We ran r2SCAN+U on RbCuFeF₇ (Cm, #8) and found that its largest atomic moment is 3.97 μB, its magnetisation is 0.00 T and its lead of parallel spins over the best other order is -104 meV per magnetic atom.

When ScHf₂Fe₆ (I4₁/amd, #141) is calculated with r2SCAN, the largest atomic moment is 2.47 μB, the magnetisation is 0.95 T, the size of the spin polarisation at Fermi level is 1 % and the lead of parallel spins over the best other order is 163 meV per magnetic atom.

We ran PBE on CrMnGaC (R3m, #160) and found that its largest atomic moment is 1.73 μB, its magnetisation is 0.51 T, its size of the spin polarisation at Fermi level is 100 % and its lead of parallel spins over the best other order is 42 meV per magnetic atom.

When C14 HfMn2 (P63/mmc) is calculated with PBE, the largest atomic moment is 1.13 μB, the magnetisation is 0.32 T, the size of the spin polarisation at Fermi level is 39 % and the lead of parallel spins over the best other order is 2 meV per magnetic atom.

When La2CuIrO6 (triclinic double perovskite, P-1) is measured, the ordered moment is 0.69 μB (for Cu, 1.6 K, neutron powder diffraction). We ran r2SCAN on double perovskite La₂CuIrO₆ (P2₁/c, #14) and found that its largest atomic moment is 0.58 μB, its magnetisation is 0.19 T and its size of the spin polarisation at Fermi level is 100 %.

When KCuFe₂O₄ (Pc, #7) is calculated with r2SCAN, the largest atomic moment is 3.49 μB, the magnetisation is 0.00 T and the lead of parallel spins over the best other order is -366 meV per magnetic atom.

We ran r2SCAN on K4CoO2I (Immm) and found that its largest atomic moment is 1.91 μB, its magnetisation is 0.00 T, its size of the spin polarisation at Fermi level is 0.0 % and its lead of parallel spins over the best other order is -10 meV per magnetic atom.

We ran r2SCAN on Fe₉Rh₃Ir₄ (Pm3̄m, #221) and found that its largest atomic moment is 3.35 μB, its size of the spin polarisation at Fermi level is 70 % and its lead of parallel spins over the best other order is 28 meV per magnetic atom.